We ran GGA-PBEsol on Y2AgF8 [No. 12] and found that its formation energy is -3.2 eV per atom.
We ran PET-OMAD-S (machine-learned potential) on KLi6PO6 [No. 166] and found that its elastic constant C44 is 70.10 GPa, its Poisson's ratio (Hill average) is 0.234, its longitudinal speed of sound in a polycrystal is 8.144 km/s, its transverse speed of sound in a polycrystal is 4.802 km/s and its elastic Debye temperature is 772.2 K.
When Mg2Pt3As [No. 166] (lattice fixed to that of Mg2Ni3As) is calculated with SevenNet-0 (machine-learned potential) (remark: without LO-TO splitting), the highest zone-center phonon is 393 cm⁻¹.
We ran r²SCAN on InAl6Sb7 [No. 160] and found that its electron effective mass is 0.28 electron masses.
We ran r²SCAN on Sr3Ga3Ge2SbO14 [No. 150] (-1.5% (0001) biaxial strain) and found that its strain normal to the (0001) plane is 1.119 %.
Experiment gives InP (zinc blende (B3), F-43m) a highest zone-centre phonon of 306.9 cm⁻¹ (confocal micro-Raman). When wurtzite InP [No. 186] is calculated with MACE-MPA-0 (machine-learned potential) (remark: without LO-TO splitting), the highest zone-center phonon is 319 cm⁻¹.
We ran DFT-LDA on Hf2InC MAX phase [P63/mmc] (at 12 GPa) and found that its density of states within about 0.2 eV of the Fermi level is 0.241 states/eV per atom.
When Ca2AgSi [Fm-3m] is calculated with PET-OMAD-S (machine-learned potential), the longitudinal speed of sound in a polycrystal is 4.330 km/s, the transverse speed of sound in a polycrystal is 2.253 km/s and the elastic Debye temperature is 264.6 K.
As measured, unstrained LuTaO4 (P2/c) has a volume of 11.92 Å³/atom (diffraction). We ran GGA-PBEsol on M-type LuTaO4 (-1.6% (001) biaxial strain) and found that its volume is 11 Å³ per atom.
We ran GGA-PBEsol on MgGaBi [No. 216] and found that its bulk modulus is 41 GPa.
When ZrTi2Se6 [No. 164] (-3.6% uniaxial deformation along [1-100]) is calculated with rVV10, the density of states within about 0.2 eV of the Fermi level is 0.287 states/eV per atom, the energy relative to the unstrained cell is 9.387 meV/atom and the uniaxial stress, positive in tension is -3.583 GPa.
In the lab, unstrained Cu3SbS4 (famatinite, I-42m) shows a density of 4.57 g/cm³. In the lab, unstrained Cu3SbS4 (famatinite, tetragonal, I-42m) shows a = 5.384, c = 10.77 Å. When famatinite Cu3SbS4 [No. 121] (+2.4% (100) biaxial strain) is calculated with r²SCAN, the lattice constant c is 10.99 Å, the density is 4.645 g/cm³, the mean distance to the nearest neighbour is 2.319 Å, the shortest distance from Sb to its first shell of neighbours is 2.452 Å, the longest distance from Sb to its first shell of neighbours is 2.452 Å and the strain normal to the (100) plane is -3.016 %.